At the DFT (PBEsol) level, Ag2PdSe2 [Immm] shows an average volume per atom of 19 Å3/atom.
At the r2SCAN meta-GGA level, ordered Ag3Al0.5Ga1.5 [Cm] shows an average volume per atom of 17 Å3/atom.
According to DFT (PBEsol), CuInS [R-3m] has an average volume per atom of 22 Å3/atom.
According to r²SCAN+D3(BJ), MgSn5O6 [P4mm] (+2% biaxial strain in the (001) plane) has an average volume per atom of 18 Å3/atom.
At the DFT (PBEsol) level, Cd2Hg5S4Se3 [R3m] shows an average volume per atom of 27 Å3/atom.
According to HSE12s, CoIr5Si3 [I-4m2] (remark: doubtful) has an average volume per atom of 14 Å3/atom.
According to HSE06 hybrid DFT, AlIn4P3Sb2 [Imm2] (under an applied pressure of 4 GPa) has an average volume per atom of 26 Å3/atom.
At the BEEF-vdW level, Al7Co2Ru2 [C2/m] shows an average volume per atom of 14 Å3/atom.
At the DFT (PBEsol) level, MnS2Te [R-3m] (biaxially strained by +1% in the (0001) plane) shows an average volume per atom of 19 Å3/atom.
When CsBrF6 (R-3) is measured, the volume is 17.48 Å³/atom (diffraction). At the PET-MAD-S 1.6 (machine-learned potential) level, CsBrF6 (caesium hexafluorobromate) [R-3m] shows an average volume per atom of 18 Å3/atom.
At the PET-OMat-S (machine-learned potential) level, Na2LiSbSe4 [I-4] shows an average volume per atom of 29 Å3/atom.
At the PET-OMat-S+D3(BJ) (machine-learned potential) level, Ni3O8Sr2 [C2/m] shows an average volume per atom of 12 Å3/atom.
According to SevenNet-0 (machine-learned potential), Y4Co2Sn5 [C2/m] (+1% biaxial strain in the (010) plane) has an average volume per atom of 24 Å3/atom.
According to SevenNet-0 (machine-learned potential), Sr3FeBi2O9 [P-3m1] has an average volume per atom of 15 Å3/atom.
At the optPBE-vdW level, N5SiZr4 [R-3m] (under an applied pressure of 4 GPa) shows an average volume per atom of 11 Å3/atom.
At the PET-MAD-S 1.6+D3(BJ) (machine-learned potential) level, SSe4TeW3 [Cm] (under an applied pressure of 4 GPa) shows an average volume per atom of 19 Å3/atom.
According to r2SCAN meta-GGA, GaS4V2 [I4_1/amd] has an average volume per atom of 18 Å3/atom.
According to DFT (PBEsol), Au4GeZn4 [I4/mmm] has an average volume per atom of 16 Å3/atom.
At the r2SCAN meta-GGA level, Nb4Rh5V [P4/mmm] (biaxially strained by -1.5% in the (001) plane) shows an average volume per atom of 15 Å3/atom.
According to DFT (PBEsol), Sc4In3N7 [I4mm] has an average volume per atom of 12 Å3/atom.
According to HSE06+D3, HScSeTe [Cmc2_1] has an average volume per atom of 24 Å3/atom.
At the HSE06 hybrid DFT level, FeTe6Ti3 [R-3] shows an average volume per atom of 23 Å3/atom.
At the r2SCAN meta-GGA level, TiNbMo5 [Fmm2] shows an average volume per atom of 16 Å3/atom.
When In2O3 (R-3c) is measured, the volume is 12.61 Å³/atom (diffraction). At the PET-MAD-S 1.6 (machine-learned potential) level, In2O3 (indium(III) oxide) [C2/m] shows an average volume per atom of 12 Å3/atom.